When monoclinic Cu2GeS3 (space group Cc) is calculated with CHGNet 0.3.0 (machine-learned potential), the volume is 18.8 Å³/atom.

When ZnAlC (space group F-43m) is calculated with PBE+D3, the density of states at the Fermi level is 0.537 states/eV per atom and the mean Fermi velocity is 7.139 10⁵ m/s.

We ran DFT (PBE) on Ti2PdSi3 (space group C222) and found that its density of states within about 0.4 eV of the Fermi level is 0.757 states/eV per atom.

We ran DFT (PBEsol) on MnP-type NiSi (space group Pnma) (-0.8% biaxial strain in the (001) plane) and found that its lattice constant a is 5.076 Å, its lattice constant b is 3.325 Å, its lattice constant c is 5.556 Å, its density is 6.146 g/cm³, its mean distance to the nearest neighbour is 2.259 Å and its shortest distance from Si to its first shell of neighbours is 2.259 Å. When NiSi (Pnma) is measured, a = 5.186, b = 3.331, c = 5.625 Å (powder X-ray diffraction, on the paper's own axes). When unstrained NiSi (B31 (MnP type), Pnma) is measured, the density is 5.86 g/cm³.

We ran PBE+D3(BJ) on ordered TiNCl0.5Br0.5 (space group Pmm2) (biaxial ε∥ = +0.75%, (001) plane) and found that its lowest optical phonon at the zone centre (negative if imaginary) is 78.61 cm⁻¹.

We ran SevenNet-0 (machine-learned potential) on Ta6O13 (space group C2/m) (+2.4% biaxial strain in the (001) plane, other dimensions held) and found that its energy relative to the unstrained cell is 16.47 meV/atom and its mean in-plane stress, positive in tension is 7.426 GPa.

When SnNiPF (space group P4/mmm) is calculated with DFT (PBEsol), the net magnetic moment is 0.19 μB/atom.

When InSe (space group I4/mcm) is calculated with DFT (PBE), the formation energy is -0.46 eV/atom. Measurements on InSe (phase not stated) find a formation enthalpy of -120 kJ/mol.